DFT results

Cu₈SbAs₃ [Amm2], +1% (010) biaxial strain by PET-OMAD-S (machine-learned potential) => volume per atom 14.4 Å3/atom
GeBiSbSe₄ [I4̄m2] by PBEsol => volume per atom 26.3 Å3/atom
ZrWN (zirconium tungsten nitride) [Cm] by r2SCAN => volume per atom 13.8 Å3/atom
WMoS₂Te₂ [P6̄m2], uniaxial strain ε = -3% along [11̄00] by rVV10 => volume per atom 21.9 Å3/atom
GaP (gallium phosphide) [P6̄m2] by GFN1-xTB (tight binding) => volume per atom 19.5 Å3/atom [experiment: GaP (F-43m): volume 20.24 Å³/atom (diffraction)]
PtHg2 [P4/mmm], -1.5% uniaxial strain along [110] by PET-MAD-S 1.6 (machine-learned potential) => volume per atom 22.3 Å3/atom [experiment: unstrained PtHg2 (P4/mmm): volume 21.33 Å³/atom (diffraction)]
Ga₂PAs [Pmc2₁], uniaxial strain ε = +3.6% along [010] by MACE-MPA-0 (machine-learned potential) => volume per atom 22.7 Å3/atom
HfPtSe₄ (hafnium platinum selenide) [C2/m], +2% (100) biaxial strain by r²SCAN+rVV10 => volume per atom 24.4 Å3/atom
NbTi₃O₈ (niobium titanium oxide) [P2/m], +2% (010) biaxial strain by GFN1-xTB (tight binding) => volume per atom 9.8 Å3/atom
LaGdCuO₄ (lanthanum gadolinium copper oxide) [Cmmm] by SevenNet-l3i5 (machine-learned potential) => volume per atom 13.8 Å3/atom
intermetallic Nd₃Fe₂Ga₂ [Pnma] by PBE => volume per atom 22.1 Å3/atom
CdZnSe₂ (cadmium zinc selenide) [P3m1], +1% (0001) biaxial strain by PBE => volume per atom 26.8 Å3/atom
BaSc₂B₂O₇ [R32] by PBEsol => volume per atom 17.5 Å3/atom
NaCl (sodium chloride) [P6₃/mmc] by PBEsol => volume per atom 27.0 Å3/atom [experiment: NaCl (Fm-3m): volume 21.99 Å³/atom (293 K, diffraction)]
WTiSSe₃ [P3m1] by PBE+D3(BJ) => volume per atom 19.7 Å3/atom
SnO2 [Fd-3m], at 1.5 GPa by PBE => volume per atom 29.0 Å3/atom [experiment: SnO2 (P42/mnm) at ambient pressure: volume 11.92 Å³/atom (diffraction)]
Sc₂WN₂O₂ [P6̄m2] by PBEsol => volume per atom 12.0 Å3/atom
AgCrS2 [C2/m] by PBEsol => volume per atom 18.0 Å3/atom [experiment: AgCrS2 (R3m): volume 17.93 Å³/atom (4 K, diffraction)]
NbCuBr₂F [P2/m] by PET-OMat-S (machine-learned potential) (remark: doubtful: it relaxed to a cell whose proportions differ from the given one's by over 8%) => volume per atom 22.5 Å3/atom
FeSi-type RuGe, +0.75% (001) biaxial strain by MACE-MPA-0+D3(BJ) (machine-learned potential) => volume per atom 14.3 Å3/atom
Y₆ScGaN₈ (yttrium scandium gallium nitride) [C2/m], uniaxial strain ε = -1% along [001] by PBE => volume per atom 13.7 Å3/atom
SnSi₄C₇ [P6̄] by PBE+D3(BJ) => volume per atom 13.2 Å3/atom
rock-salt VN [Fm-3m] by SevenNet-0 (machine-learned potential) => volume per atom 8.8 Å3/atom [experiment: volume 8.79 Å³/atom (diffraction)]
NbWS₃Se [P3m1] by PBE+D3(BJ) => volume per atom 18.6 Å3/atom